Task: estimate the PET-OMat-S (machine-learned potential) result for orthorhombic MnFeCoNi5 (space group Pmm2).
Answer: atomic volume 11.1 Å³ per atom

Task: estimate the PBEsol result for tetragonal AgInTe2 (silver indium telluride) (space group P4/mmm).
Answer: atomic volume 26.1 Å³ per atom
Experimentally, AgInTe2 (I-42d) has a volume of 33.02 Å³/atom (diffraction).

Q: What does GFN1-xTB (tight binding) give for cubic ordered PbTe0.25Se0.75 (space group Pm-3m) (-3.6% axial strain in the [111] direction)?
A: The atomic volume is 27.0 Å³ per atom.

Task: estimate the r2SCAN result for KAlSTe (space group Pmm2).
Answer: atomic volume 32.2 Å³ per atom

Q: What does PBEsol give for rhombohedral perovskite LaNiO3?
A: The atomic volume is 10.9 Å³ per atom.
Experimentally, it has a volume of 11.25 Å³/atom (diffraction).

Q: What does PBEsol give for full-Heusler TiNi2Sn?
A: The atomic volume is 13.8 Å³ per atom.
In experiments on it, the volume is 14.11 Å³/atom (diffraction).

Task: estimate the PBE+D3(BJ) result for hexagonal ReSeTe (space group P-6m2).
Answer: atomic volume 21.6 Å³ per atom

Task: estimate the PBEsol result for trigonal Na2PdC2 (space group P-3m1) ((0001) in-plane biaxial strain of +1%).
Answer: atomic volume 18.3 Å³ per atom

Q: What does PBE+D3(BJ) give for simple cubic antimony (at 4 GPa)?
A: The atomic volume is 27.1 Å³ per atom.
Experiment gives Sb (Pm-3m) at ambient pressure a volume of 31.55 Å³/atom (diffraction).

Task: estimate the BLYP result for cubic KTaO3 (potassium tantalate) (space group Pm-3m).
Answer: atomic volume 13.4 Å³ per atom
Experiment gives it a volume of 12.69 Å³/atom (298 K, diffraction).

Task: estimate the PET-OMat-S (machine-learned potential) result for Co2Ge (space group Pnma) (-2.25% uniaxial strain along [100]).
Answer: atomic volume 11.5 Å³ per atom

Q: What does PBE give for rhombohedral ordered CuCl0.5I0.5 (space group R-3m)?
A: The atomic volume is 20.5 Å³ per atom.